DFT results

Within DFT-r2SCAN, La1 Si1 Ta1 [P4/nmm] is found to have a polarization-averaged intraband plasma energy of 3.032 eV, an intraband plasma energy for polarisation parallel to the basal plane of 3.309 eV, a c-axis Drude plasma frequency of 2.380 eV, a product of resistivity and electron mean free path, averaged over directions of 21.71 10⁻¹⁶ Ω m², an in-plane ρ$_0$ × λ (⊥ c) of 18.58 10⁻¹⁶ Ω m² and a ρλ figure of merit for c-axis transport of 32.74 10⁻¹⁶ Ω m².
Within optPBE-vdW, S3 Si2 Te1 [Cm] (remark: doubtful) is found to have a hole effective mass (harmonic mean over directions) of 2.016 m₀.
Within PET-OMat-S (machine-learned potential), In3 Rh2 [P$\bar{3}$m1] (-2.4% uniaxial strain along [0001], other dimensions held) is found to have a lowest zone-centre optic mode frequency (negative when imaginary) of 103.8 cm⁻¹.
Within r²SCAN+rVV10, Cu1 Fe1 Zn2 [P4/mmm] is found to have an atomic volume of 12.4 Å^3/atom.
Within DFT-r2SCAN, CaTlO6Br [P312] is found to have a conduction-band effective mass of 0.46 m₀.
Within PBEsol+DMFT, CsKPdCl4 [Pmmm] (remark: doubtful: the differences between the cells may be largely numerical noise or rounding) is found to have a theoretical energy gap of 1.22 eV.
Within EAM (force field), tetrataenite (NiFe) (-1.5% uniaxial strain along [100]) is found to have an atomic volume of 10.3 Å^3/atom. Experiment gives unstrained NiFe (P4/mmm) a volume of 11.49 Å³/atom (diffraction).
Within DFT-PBEsol, Rh1 Ti2 [I4/mmm] is found to have an atomic volume of 14.9 Å^3/atom.
Within WC, BaAg2Te2 [P-3m1] (remark: without LO-TO splitting) is found to have a highest phonon wavenumber at q = 0 (without LO–TO splitting) of 132 cm⁻¹.
Al (+1.12% shear strain between [001] and [110]) was studied in DFT-HSE06, where its theoretical energy gap equals 0.00 eV. Measurements on unstrained Al (Fm-3m) find a band gap of 0 eV (a metal, no gap).
Within HISS, Ba1 Cu4 Sr1 [Immm] is found to have a N(E) within ~0.2 eV of E$_F$ of 0.323 states/eV per atom.
Within DFT-r2SCAN, Co1 Mn2 Sn3 [Cmmm] is found to have a N(E) within ~0.2 eV of E$_F$ of 0.568 states/eV per atom, a spin polarization near E$_F$ of -11.26 % and a largest atomic spin magnetic moment of 3.542 μB.